Simulation summary

Task: estimate the AM05 result for CaRhF6 (space group R-3m, no. 166) (remark: doubtful: the smearing may have much effect on the result).
Answer: magnetization M 0.11 Bohr magnetons per atom

Task: estimate the DFT-PBEsol result for RbBrI6 (space group R-3m, no. 166).
Answer: heat of formation -0.65 eV atom⁻¹

Task: estimate the MS-PBEl result for TiRu5Al4 (space group P4/mmm, no. 123) (external pressure of 2.5 GPa).
Answer: density of states within about 0.2 eV of the Fermi energy 0.722 states/eV per atom

Task: estimate the rev-vdW-DF2 result for ordered In0.875Ga0.125Se0.5S0.5 (space group P3m1, no. 156) (external pressure of 1 GPa).
Answer: electron band mass 0.10 m_e

Task: estimate the r2SCAN+D3(BJ) result for BiVSe4 (space group C2/m) (on the lattice of BiTaSe4).
Answer: magnetization M 0.10 Bohr magnetons per atom

Q: What does MACE-MPA-0 (machine-learned potential) give for ordered Mg0.25Cd0.25Zn0.5S (space group I-4m2, no. 119)?
A: The atomic volume is 18.1 Å3/atom.

Task: estimate the vdW-DF2 result for TiTa2VS8 (space group P2/m) (on the lattice of HfTa2VS8).
Answer: density of states within about 0.4 eV of the Fermi energy 0.553 states/eV per atom, spin polarisation of the electronic states near the Fermi level 27.10 % and highest spin magnetic moment among all atomic sites 1.475 μB

Task: estimate the DFT-PBEsol result for Sr2AsBr (space group R-3m).
Answer: heat of formation -1.65 eV atom⁻¹

Experiment gives unstrained Hf2Ga3 (Fdd2) a volume of 17.53 Å³/atom (diffraction).
Task: estimate the PET-OMat-S (machine-learned potential) result for Hf2Ga3 (space group Cmcm, no. 63) (+1.5% strain applied along the [010] axis).
Answer: atomic volume 18.0 Å3/atom

Q: What does PBEsol+DMFT give for Ti2CrIr2NiIn2 (space group P-4m2, no. 115)?
A: The max. long-lived d moment (PM state) is 2.060 μB and the largest equal-time local magnetic moment of any d shell is 2.772 μB.

Q: What does DFT (r2SCAN) give for ordered Cd0.5Zn0.5S (space group P4/mmm, no. 123) (lattice parameters set to CdZnSe2 values)?
A: The density of states within about 0.2 eV of the Fermi energy is 0.198 states/eV per atom and the mean magnitude of the group velocity on the Fermi surface is 2.433 10⁵ m/s.

Q: What does DFT (r2SCAN) give for Fe2InSi (space group P4/mmm, no. 123) (remark: doubtful: it relaxed to a cell whose proportions differ from the given one's by over 8%)?
A: The density of states within about 0.2 eV of the Fermi energy is 0.518 states/eV per atom, the mean magnitude of the group velocity on the Fermi surface is 4.389 10⁵ m/s, the spin polarisation of the electronic states near the Fermi level is -52.32 %, the Hill-averaged shear modulus G_H is 53.67 GPa, the Hill Young's modulus E_H is 141.6 GPa and the single-crystal elastic constant C11 is 185.9 GPa.

Task: estimate the DFT (r2SCAN) result for InSnCu2 (space group P-3m1) (P-3m1 order with 25% unlike pairs).
Answer: density of states within about 0.4 eV of the Fermi energy 0.341 states/eV per atom and E − E(P-3m1 order, 50% unlike pairs) 5.798 meV/atom

Q: What does mBEEF give for carbon diselenide (CSe2) (space group Pna21, no. 33) (remark: doubtful: it includes the strain energy of another functional's geometry)?
A: The heat of formation is 0.68 eV atom⁻¹.

Task: estimate the DFT (r2SCAN) result for Co2WSi3 (space group P-4m2, no. 115).
Answer: single-crystal elastic constant C33 371.9 GPa, single-crystal elastic constant C44 106.5 GPa, Hill-averaged Poisson ratio 0.276, polycrystalline P-wave velocity 6.811 km s⁻¹, transverse sound velocity v_t of the polycrystalline aggregate 3.790 km s⁻¹ and Debye temperature from elastic wave velocities 529.0 K

Q: What does SCAN+rVV10 give for Li2Ti7Nb6O30 (space group P3, no. 143) (uniaxial strain ∥ [1-100]: -4.5%, transverse dimensions constant) (remark: doubtful)?
A: The electron band mass is 2.99 m_e.

Q: What does MACE-MPA-0 (machine-learned potential) give for Tl2MnSnTe4 (space group I-42m, no. 121)?
A: The heat of formation is -0.27 eV atom⁻¹.

Q: What does DFT-PBEsol give for MnPt5Co6 (space group Cmmm, no. 65)?
A: The magnetization M is 1.27 Bohr magnetons per atom.

Q: What does DFT (r2SCAN) give for Cs2InH5 (space group P4/mmm, no. 123)?
A: The reciprocal of the direction-averaged inverse hole effective mass is 0.815 m_e.

Q: What does DFT-PBEsol give for Ba2Ag2Pd2Sb3 (space group I-4m2, no. 119) (remark: without LO-TO splitting)?
A: The top zone-centre optical mode is 199 cm^-1.

Q: What does PET-MAD-S 1.6 (machine-learned potential) give for ordered Sr0.5Ca0.5Ti2O5 (space group P1, no. 1) ((100) plane strained biaxially by -2%)?
A: The atomic volume is 12.6 Å3/atom.

Q: What does hybrid DFT (HSE06) give for Ir4Bi4TeS3 (space group R3)?
A: The unit-cell edge length a is 8.913 angstrom, the unit-cell parameter c is 10.67 angstrom, the ρ_calc is 12.41 g/cc and the avg. NN distance r_NN is 2.539 angstrom.

Q: What does DFT-PBEsol give for an ultrathin sheet of TiSSe (+4% in-plane uniaxial strain perpendicular to the shortest lattice vector, other dimensions fixed) (remark: without LO-TO splitting)?
A: The top zone-centre optical mode is 354 cm^-1.

Task: estimate the DFT (r2SCAN) result for IrIn2BiO8 (space group Cmmm) (+1.6% biaxial strain in the (001) plane).
Answer: magnetization M 0.17 Bohr magnetons per atom